First-principles data

Cd2SSe (No. 115) (+4.5% biaxial strain parallel to (110)) was studied in DFT-LDA, where its E(ε) − E(0) equals 13.97 meV per atom and its mean biaxial stress (tension positive) equals 1.953 GPa. GaHfScZn (No. 119) (keeping the HfTiZnGa lattice) was studied in WC, where its average DOS within approximately ±0.2 eV of the Fermi level equals 0.724 states/eV per atom and its average vF equals 3.558 10⁵ m/s. Within HSE, BeSe3Te2Zn4 (No. 44) is found to have a calculated minimum direct band gap of 2.237 eV. Within GGA-PBEsol, GeSi2 (No. 44) is found to have a frequency of the lowest Γ-point optical mode (negative values denote imaginary frequencies) of 99.64 cm-1, a direction-averaged lattice contribution to the thermal conductivity at room temperature of 66.86 W/m-K and an average κL at room temperature (isotopically pure) of 74.51 W/m-K. HfPd2Al (P4/mmm) was studied in GGA-PBEsol, where its formation enthalpy equals -0.8 eV atom⁻¹. Within r²SCAN, Ga2In3P2Sb3 (No. 160) (keeping the In3Al2P2Sb3 lattice) is found to have a ⟨dNN⟩ of 2.603 angstrom and a ⟨dNN⟩ (Ga site, 4-fold coordination) of 2.558 angstrom. Within DD-r2SCANH, GaS (No. 42) is found to have a calculated bandgap energy of 2.9 eV. As measured, GaS (P63/mmc) has a band gap of 2.5 eV. Within PET-OMAD-S (machine-learned potential), AlCu2Ti (No. 225) (remark: without LO-TO splitting) is found to have a top zone-centre optical mode of 282 cm-1. Within AM05, Ga2S3 (Imm2) is found to have a cell volume per atom of 22 Å3/atom. In the lab, Ga2S3 (Cc) shows a volume of 21.34 Å³/atom (294 K, diffraction). Within HSE, La4N3 (No. 221) is found to have a bulk modulus of 107 GPa. Within r2SCAN+SOC, AgLu2Zr2 (No. 139) (keeping the Sc2Zr2Ag lattice) is found to have an average DOS within approximately ±0.2 eV of the Fermi level of 1.087 states/eV per atom. Within GGA-PBEsol, LiAgO (Cmmm) (remark: doubtful: the cell and its end members may not have kept one structure) is found to have an excess enthalpy over a mechanical mixture of P42/mnm Li2O and P42/mnm Ag2O of -38.79 meV per atom. Cd2MgO3SZn (No. 6) (+1.6% [010] uniaxial strain) was studied in HSE12s, where its calculated bandgap energy equals 2.0 eV. Within LAK, alpha′-Ag3In (No. 221) (-1% [111] uniaxial strain) is found to have an average DOS within approximately ±0.2 eV of the Fermi level of 0.315 states/eV per atom and an average vF of 12.24 10⁵ m/s. Mo2P3 (No. 187) (+2.25% biaxial strain parallel to (0001)) was studied in r²SCAN, where its cell volume per atom equals 16 Å3/atom. NbPtAl2 (Cmmm) was studied in r²SCAN, where its cell volume per atom equals 16 Å3/atom. C3TaV2 (No. 129) (keeping the TaNb2C3 lattice) was studied in GGA-PBEsol, where its average DOS within approximately ±0.4 eV of the Fermi level equals 0.627 states/eV per atom. Within r2SCAN+D3(BJ), Zr2Cu2GeSiSb2 (P-4m2) is found to have a formation enthalpy of -0.5 eV atom⁻¹. InSe2V (No. 187) (shear strain of +2.25% between the [0001] and [1-100] directions) was studied in HSE, where its frequency of the lowest Γ-point optical mode (negative values denote imaginary frequencies) equals 23.43 cm-1. Within rev-vdW-DF2, Al5C3N (No. 186) (-1% [11-20] uniaxial strain) is found to have a calculated bandgap energy of 0.9 eV. Experiment gives unstrained Al5C3N (alloy, P63/mmc) a band gap of 2.2 eV. Within GW (G0W0@HSE06), AgCuGa2Se4 (No. 82) (external pressure of 6 GPa) is found to have a calculated minimum direct band gap of 1.765 eV. MgAl2O4 spinel (Fd-3m) (+2.4% uniaxial strain along [111]) was studied in r²SCAN, where its frequency of the lowest Γ-point optical mode (negative values denote imaginary frequencies) equals 256.0 cm-1, its ε∞ (isotropic average) equals 2.915, its long-wavelength refractive index n∞ averaged over polarisation directions equals 1.707 and its Δn (ne − no) equals 0.013. Experimentally, unstrained MgAl2O4 (Fd-3m) has an electronic permittivity of 2.95 (square of refractive index, labelled sodium D line). Experimentally, unstrained MgAl2O4 (cubic spinel, Fd-3m) has a refractive index of 1.72 (ceramic). MnFe2Hf3Sb6 (P-31m) was studied in PBEsol+DMFT, where its maximum long-time d-shell magnetic moment in the paramagnetic phase equals 1.256 Bohr magnetons, its maximum instantaneous local moment of a d shell equals 2.214 Bohr magnetons and its quasiparticle mass enhancement 1/Z equals 1.763. Within r²SCAN, Ba2P (No. 141) (keeping the Sr2P lattice) is found to have a ρλ along the c-axis of 70.12 10⁻¹⁶ Ω m².